First-principles data

[HSEsol] trigonal Cs2PtF6 (P-3m1): theoretical lowest direct band-gap energy E_dir = 4.913 eV
[HSE06+D3] Ge2PtSe2Te2 (C2/m): theoretical lowest direct band-gap energy E_dir = 0.702 eV
[HSE06] cubic Rb2LiAlH6 (Fm-3m): theoretical lowest direct band-gap energy E_dir = 3.779 eV
[HISS] tetragonal Hg2SSe (I-42d): theoretical lowest direct band-gap energy E_dir = 0.410 eV
[HSE06] monoclinic Sr2YTaO6 (P21/c): theoretical lowest direct band-gap energy E_dir = 5.550 eV; vs measured: band gap = 4.7 eV (powder, diffuse reflectance)
[HSE06] (010)-oriented alpha-LiN3 surface, 9.9 Å film: theoretical lowest direct band-gap energy E_dir = 5.269 eV
[PBEsol] tetragonal ZnBr2 (I-42d): theoretical lowest direct band-gap energy E_dir = 3.196 eV
[vdW-DF3-opt2] monoclinic LaCuO3 (P21/c): theoretical lowest direct band-gap energy E_dir = 1.147 eV
[SG4] monoclinic Ag2PbBr4 (C2/m): theoretical lowest direct band-gap energy E_dir = 2.506 eV
[HSE06] Ge2Bi2Se5 (Cm), (010) surface, 5.7 Å film: theoretical lowest direct band-gap energy E_dir = 1.844 eV
[HSE06] (10-10)-oriented rhombohedral ThNF surface (R-3m), 4.6 Å film: theoretical lowest direct band-gap energy E_dir = 2.109 eV; vs measured: bulk ThNF (R-3m): band gap = 3.0 eV (approximate experimental value)
[HSE12s] rhombohedral Li2TeI6 (R-3): theoretical lowest direct band-gap energy E_dir = 2.778 eV
[PBEsol] In2PSb (I-42d), (110) surface, 4.4 Å film: theoretical lowest direct band-gap energy E_dir = 1.598 eV
[HSE06+D3] monoclinic Hf3Se4Te2 (C2/m): theoretical lowest direct band-gap energy E_dir = 0.858 eV
[evGW0@r2SCAN] hexagonal Li3As (P63/mmc): theoretical lowest direct band-gap energy E_dir = 2.847 eV
[r2SCAN+D3(BJ)] (010)-oriented monoclinic InGaAlP3 surface (Cc), 5.9 Å film: theoretical lowest direct band-gap energy E_dir = 1.162 eV
[r2SCAN+SOC] (11-20)-oriented rhombohedral InBiTe2 surface (R3m), 13.1 Å film: theoretical lowest direct band-gap energy E_dir = 0.413 eV
[HISS+SOC] (010)-oriented monoclinic Ga3AlN2As2 surface (Cm), 8.9 Å film: theoretical lowest direct band-gap energy E_dir = 1.238 eV
[N12-SX] (100)-oriented tetragonal Cs2MgSnTe4 surface (I-42m), 4.5 Å film: theoretical lowest direct band-gap energy E_dir = 2.438 eV
[HISS] monoclinic Bi3SbS2Te4 (Pm), 2D form, 1 layer: theoretical lowest direct band-gap energy E_dir = 1.579 eV
[HSE06] (11-20)-oriented rhombohedral Ti3InS6 surface (R-3), 5.8 Å film (remark: doubtful): theoretical lowest direct band-gap energy E_dir = 0.430 eV
[r²SCAN] SrTiF6, (110)-oriented film, about 9 Å thick (on the ordered crystal's own axes): theoretical lowest direct band-gap energy E_dir = 3.595 eV
[r²SCAN] Rb2NiH4, (100) film, about 9 Å thick (on the ordered crystal's own axes), with F for the outermost H: theoretical lowest direct band-gap energy E_dir = 1.629 eV
[optPBE-vdW] Ba2Bi2O2Te3 (C2/m), (010) surface, 8.7 Å film: theoretical lowest direct band-gap energy E_dir = 1.041 eV
[HSE06] Pb6S5Te (C2/m): theoretical lowest direct band-gap energy E_dir = 0.878 eV
[r2SCAN+D3(BJ)] (101)-oriented tetragonal SnGeSe4 surface (P-42c), 15.1 Å film: theoretical lowest direct band-gap energy E_dir = 0.729 eV
[LDA] Pb5Se2Te3 (I4/mmm): theoretical lowest direct band-gap energy E_dir = 0.385 eV
[PBEsol] (100)-oriented orthorhombic K3H2F surface (Immm), 3.9 Å film: theoretical lowest direct band-gap energy E_dir = 3.137 eV
[HSE06] (100)-oriented orthorhombic La2GeS5 surface (Pbam), 3.9 Å film: theoretical lowest direct band-gap energy E_dir = 1.683 eV
[HSE06] (11-20)-oriented rhombohedral Mg2Pb3S3Se2 surface (R-3m), 8.0 Å film: theoretical lowest direct band-gap energy E_dir = 2.591 eV
[BLYP] (100)-oriented tetragonal NaBTiO4 surface (I-4), 12.3 Å film: theoretical lowest direct band-gap energy E_dir = 0.866 eV
[r2SCAN+D3(BJ)+SOC] (100)-oriented tetragonal Ba2InO3Cl surface (P4/nmm), 10.5 Å film: theoretical lowest direct band-gap energy E_dir = 2.302 eV